DFT results

compound & symmetry & case & theory & remark & result & expt. \\
\hline
NaPH$_{6}$ & R$\bar{3}$m & - & r²SCAN & - & computed bandgap 0.84 eV & - \\
HfSnS2Se2 & P2/m & - & HSE03 & - & computed bandgap 0.00 eV & - \\
Na$_{3}$Cl$_{2}$Br & P$\bar{6}$m2 & (11$\bar{2}$0) surface plane, 8.0 Å thick film & PBE & - & specific surface energy 0.22 J/m2 & - \\
TaZrS4 & P2/m & sheet, 4 layers & LDA & - & vacuum work function 5.52 eV & - \\
Ga$_{2}$AsBi & P3m1 & (11$\bar{2}$0) surface plane, 6.5 Å thick film & PBE & - & average nearest-neighbor distance 2.559 Å; film thickness measured between the outermost atomic centers 5.077 Å; min. internuclear distance 2.471 Å & - \\
cadmium zinc sulfide Cd$_{2}$Zn$_{3}$S$_{5}$ & R3m & (11$\bar{2}$0) surface plane, 4.0 Å thick film & PBE & - & computed bandgap 2.47 eV & - \\
Al2SeS & P3m1 & sheet, 2 layers & LDA & - & CBM depth below vacuum 4.34 eV & - \\
Cd$_{2}$Hg$_{3}$Se$_{2}$Te$_{3}$ & Imm2 & (100) surface plane, 4.5 Å thick film & PBE & - & computed bandgap 1.61 eV & - \\
CrB-type strontium monosilicide & - & (001) surface plane, 12.1 Å thick film & PBEsol & doubtful & electronic density of states near the Fermi level (within about 0.2 eV) 0.251 states/eV per atom & - \\
gallium aluminum phosphide GaAl$_{4}$P$_{5}$ & I$\bar{4}$ & (100) surface plane, 4.4 Å thick film & HSE06@PBE & - & ionisation energy 6.18 eV & - \\
thallium gallium selenide & P$\bar{6}$m2 & neutral point defect $\mathrm{Tl_{Ga}}$, supercell size: 32 atoms, reference: pure elements & PBE+D3(BJ) & doubtful & defect formation energy 0.74 eV & - \\
Hf3ZrO8 & I-42m & neutral Hf interstitial, 24-atom cell & PBE & - & computed largest spacing between adjacent energy levels near the Fermi level 2.031 eV; computed energy of the lowest unoccupied state relative to the highest occupied state 0.847 eV & - \\
Ga$_{2}$AlInAs$_{3}$Sb & Pmm2 & - & PBEsol & - & formation energy -0.24 eV per atom & - \\
Al$_{2}$PAs & R3m & - & LDA & - & average electron effective mass 0.32 m_0 & - \\
CuAl3 & P-3m1 & - & EAM (force field) & - & V/N 14.7 A^3/atom & - \\
FeNiPt2 & P4/mmm & - & EAM (force field) & - & V/N 12.7 A^3/atom & - \\
cubic SrSnO3 & Pm-3m & - & rigid-ion Morse (force field) & - & V/N 13.5 A^3/atom & SrSnO3 (Pnma): volume = 13.13 Å³/atom (diffraction) \\
ScInAlGaO$_{6}$ & R3 & - & PBEsol & - & G$_{H}$ 85.53 GPa; isotropic Young's modulus in the Voigt–Reuss–Hill (VRH) scheme 224.6 GPa; single-crystal elastic constant C11 341.5 GPa; single-crystal elastic constant C12 164.7 GPa; single-crystal elastic constant C13 123.1 GPa; single-crystal elastic constant C33 303.9 GPa & - \\
LaAu$_{2}$ intermetallic & P6/mmm & (10$\bar{1}$1) surface plane, 13.5 Å thick film & r²SCAN & - & vacuum work function 3.23 eV & - \\
In3Ga2P4As & Imm2 & (010) surface, 8.1 Å film & PBEsol & - & ionisation energy 5.03 eV & - \\
SiGe$_{5}$N$_{8}$ & Pm & neutral point defect $\mathrm{Va_{N}}$ (site 3 of 8), supercell size: 28 atoms, reference: pure elements & PET-OMat-S (machine-learned potential) & - & defect formation energy 2.31 eV & - \\
Mg2Cd3Te5 & Cm & neutral Te vacancy (site 3 of 5), 30-atom cell & r²SCAN & - & mean outward NN displacement Δr around the defect -0.266 Å; maximum host-atom displacement 0.532 Å & - \\
hafnium trialuminide & C2/m & neutral point defect $\mathrm{Va_{Hf}}$, 32 atoms per supercell & PBE & - & electronic density of states near the Fermi level (within about 0.4 eV) 0.302 states/eV per atom & - \\
YHfFe$_{4}$ intermetallic & F$\bar{4}$3m & neutral point defect $\mathrm{Va_{Hf}}$, 24 atoms per supercell & PBEsol & - & electronic density of states near the Fermi level (within about 0.4 eV) 1.019 states/eV per atom; spin polarization around the Fermi energy -17.15 %; maximum local spin moment 1.794 Bohr magnetons & - \\